DFT results

compound, symmetry, case, functional, remark, result, experimental value
orthorhombic CsAu₂Cl₃, "Cmcm, no. 63", -, rev-vdW-DF2, doubtful: it relaxed to a cell whose proportions differ from the given one's by over 8%, hole mass (harmonic mean over directions) 0.926 m_e, -
Cs3YBr6, Fm-3m, at 3 GPa, LDA, doubtful, hole mass (harmonic mean over directions) 2.342 m_e, -
SnGe4STe4, R3m, -1.5% biaxial strain in the (11-20) plane, rev-vdW-DF2, doubtful, hole mass (harmonic mean over directions) 0.096 m_e, -
hexagonal WMo₃S₆Se₂, "P6̄m2, no. 187", under uniaxial strain of +0.75% in the [112̄0] direction, GFN1-xTB (tight binding), -, "hole mass (harmonic mean over directions) 1.170 m_e; energy relative to the unstrained cell 0.464 meV/atom; uniaxial stress, positive in tension 1.079 GPa", -
Mg2CrWO8, Amm2, -, PBEsol, -, hole mass (harmonic mean over directions) 2.458 m_e, -
hexagonal KZnCO₃F, "P6̄m2, no. 187", -, r²SCAN+rVV10, doubtful, hole mass (harmonic mean over directions) 2.408 m_e, -
half-Heusler titanium cobalt antimonide, -, under 2 GPa, r2SCAN, -, hole mass (harmonic mean over directions) 0.707 m_e, "TiCoSb (half-Heusler C1b, F-43m) at ambient pressure: hole mass = 1.9 m_e (single crystal, heavy holes, ARPES)"
Ge₂SSe, -, "freestanding sheet, in-plane strain: +1%, biaxial", PBEsol, -, "hole mass (harmonic mean over directions) 0.207 m_e; energy relative to the unstrained cell 1.417 meV/atom; mean in-plane stress, positive in tension 0.652 N/m", -
rhombohedral ScBiFe₂O₆, "R3, no. 146", -, rSCAN, -, hole mass (harmonic mean over directions) 1.485 m_e; largest spin moment on one atom 3.949 μB, -
trigonal CdZn₃S₄, "P3m1, no. 156", shear strain of +6.75% between the [0001] and [112̄0] directions, revPBE+D3(BJ), -, hole mass (harmonic mean over directions) 0.572 m_e, -
orthorhombic BaCaSn₂O₆, "Amm2, no. 38", -, PBEsol, doubtful, hole mass (harmonic mean over directions) 1.132 m_e, -
orthorhombic Cd₃SeTe₂, "Imm2, no. 44", shear strain of +3.6% between the [010] and [100] directions, LDA, -, hole mass (harmonic mean over directions) 0.127 m_e; energy relative to the unstrained cell 1.063 meV/atom; shear stress 0.304 GPa, -
cubic KLaHfTiO₆, "F4̄3m, no. 216", under 9 GPa, PBEsol, doubtful, hole mass (harmonic mean over directions) 1.239 m_e, -
Hf2SnGeO8, Cmmm, +1% biaxial strain in the (001) plane, PBE, -, hole mass (harmonic mean over directions) 1.821 m_e, -
monoclinic Sn₄SSeTe₂, "Pm, no. 6", -, LDA, -, hole mass (harmonic mean over directions) 0.164 m_e, -
SnZnO2, P4mm, -, LDA, doubtful, hole mass (harmonic mean over directions) 1.085 m_e, -
monoclinic CdHgS₂, "Cm, no. 8", under uniaxial strain of -1% in the [100] direction, r2SCAN, -, "hole mass (harmonic mean over directions) 0.235 m_e; energy relative to the unstrained cell 0.407 meV/atom; uniaxial stress, positive in tension -0.450 GPa", -
orthorhombic Pb₂SbNbO₆, "Amm2, no. 38", -, PBEsol, -, hole mass (harmonic mean over directions) 0.470 m_e, -
zeta-niobia, -, "+1.6% strain along the [010] axis, no transverse cell relaxation", PBE, -, hole mass (harmonic mean over directions) 2.950 m_e, -
tetragonal SrCaMoWO₈, "I4̄, no. 82", -, r2SCAN, -, hole mass (harmonic mean over directions) 2.485 m_e, -
spinel germanium(IV) nitride, -, -, PBEsol+D3, doubtful, hole mass (harmonic mean over directions) 0.922 m_e, -
triclinic Ga₆P₃As₂Sb, "P1, no. 1", -, r2SCAN, -, hole mass (harmonic mean over directions) 0.177 m_e, -
trigonal Ge₃Zr₂HfO₉, "P3̄m1, no. 164", -, PW91, -, hole mass (harmonic mean over directions) 1.836 m_e, -
YLuO3, R32, +2% biaxial strain in the (11-20) plane, PBE, doubtful, hole mass (harmonic mean over directions) 2.981 m_e, -
Sr2ZnN2, I4/mmm, +2% biaxial strain in the (100) plane, GLLB-SC, doubtful, hole mass (harmonic mean over directions) 0.984 m_e, -
hexagonal delafossite copper scandium oxide, -, ε_biax = -1% in the (0001) plane, PBEsol, doubtful, "hole mass (harmonic mean over directions) 1.758 m_e; mean in-plane stress, positive in tension -2.424 GPa", -
hexagonal silicon dioxide (SiO₂), "P6₂22, no. 180", "+3% strain along the [0001] axis, no transverse cell relaxation", r2SCAN, doubtful, hole mass (harmonic mean over directions) 2.504 m_e, -
tetragonal Cs₂Cd₂Cl₃I₃, "P4̄m2, no. 115", -, PBEsol, doubtful: the gap is so narrow that the bands may be inverted, hole mass (harmonic mean over directions) 0.615 m_e, -
rhombohedral CdPO₃, "R3, no. 146", under uniaxial strain of +2.4% in the [0001] direction, PBEsol, doubtful, hole mass (harmonic mean over directions) 5.483 m_e, -
orthorhombic Ba₂TiSnO₆, "Pmm2, no. 25", under uniaxial strain of -0.8% in the [001] direction, PBE, doubtful, hole mass (harmonic mean over directions) 1.149 m_e, -
RbLaS2, R-3m, -, r2SCAN, -, hole mass (harmonic mean over directions) 0.742 m_e, -
trigonal Cd₂ZnSe₃, "P3m1, no. 156", ε_biax = +0.75% in the (112̄0) plane, PBEsol, -, "hole mass (harmonic mean over directions) 0.176 m_e; energy relative to the unstrained cell 0.627 meV/atom; mean in-plane stress, positive in tension 0.626 GPa", -